{"compound": "rhombohedral NaAsSe2", "space_group": "R-3m, #166", "method": "PBEsol", "calculated smallest direct gap [eV]": 1.274, "experiment": "NaAsSe2 (Pc): band gap 1.75 eV (powder, optical absorption edge)"}
{"compound": "trigonal ordered ZnSe0.75Te0.25", "space_group": "P3m1, #156", "method": "PBEsol", "lowest optical phonon at the zone centre (negative if imaginary) [cm⁻¹]": 36.34, "mean lattice thermal conductivity at 300 K [W/(m K)]": 10.33, "lattice thermal conductivity across the c axis at 300 K [W/(m K)]": 11.11, "lattice thermal conductivity along the c axis at 300 K [W/(m K)]": 8.768, "mean lattice thermal conductivity at 300 K with a single isotope of each element [W/(m K)]": 10.76}